First-principles data

We ran r2SCAN on B_N (next to 2 Ti and 4 Zr) in HfZr4TiN6 (Pm, no. 6) (1 of 12 replaced) and found that its energy of substitution is 2.2 eV.

When the AlHfNbO6(100) surface (P42nm, no. 102) (4.7-Å-thick slab) is calculated with rMS-RPBEl, the computed energy gap is 3.7 eV.

When Mn_Zn in ZnO (F-43m, no. 216) (1 of 27 replaced) is calculated with r2SCAN+rVV10, the energy of substitution is -0.4 eV.

We ran r2SCAN on Y substituting for Sn in alpha-PbO2-type SnO2 (Pbcn) (1 in 8) and found that its computed largest energy gap near the Fermi level is 2.260 eV and its computed energy separation between the highest filled and lowest empty states is 0.000 eV. Experiment gives SnO2 (Pbcn) a band gap of 3.74 eV (film, optical transmission).

When the (100) surface of KAg2PSe4 (I-42m) (10.3 Å film) is calculated with HISS, the CBM depth below vacuum is 3.2 eV.

We ran MACE-MPA-0 (machine-learned potential) on the CaTi2WO8(010) surface (C2/m, no. 12) (9.6-Å-thick slab) and found that its surface energy is 0.8 J m-2.

We ran PBEsol on ScPSe (P4/nmm) and found that its lattice parameter a is 3.560 Å and its lattice parameter c is 8.248 Å.

We ran r2SCAN on the Y2IrSi(010) surface (Amm2, no. 38) (8.3-Å-thick slab) and found that its average nearest-neighbour interatomic distance is 2.635 Å, its film thickness t from the outermost nuclear positions is 6.202 Å and its minimum nearest-neighbour distance is 2.305 Å.